At the rVV10 level, HfPt2Se8V (P2/m, #10) (AFM, alternating (010) planes) shows a magnetic moment of 0.00 μ_B/atom.
At the MS1 level, Ba3MgSr5 (Imm2, #44) (under biaxial strain of +1.5% in the (010) plane) shows an electronic density of states near the Fermi level (within about 0.2 eV) of 1.067 states/eV per atom.
At the PBEsol+DMFT level, FePt3 (Cmcm, #63) (in the FeIr3 lattice) shows a highest long-lived on-site d-electron moment in the paramagnetic (PM) phase of 2.689 μB and a maximum instantaneous local moment of a d shell of 2.882 μB.
According to rVV10, C16H15 (P-1, #2) (under an applied pressure of 2 GPa) (remark: without LO-TO splitting) has a highest Γ-point phonon frequency of 3135 1/cm.
At the PBEsol level, AlSc4N5 (I4/m) (remark: without LO-TO splitting) shows a highest Γ-point phonon frequency of 593 1/cm.
In the lab, AuSn (P63/mmc) shows a volume of 22.35 Å³/atom (diffraction). At the r2SCAN level, delta-AuSn (P63/mmc, #194) shows a volume per atom of 23.0 Å³ per atom.
According to MACE-MPA-0 (machine-learned potential), Co2HfIn3Ni2 (P-4m2, #115) has a lowest zone-centre optic mode frequency (negative when imaginary) of 87.85 1/cm.
At the r2SCAN level, U2SbN2 (P-3m1) (remark: without LO-TO splitting) shows a highest Γ-point phonon frequency of 439 1/cm.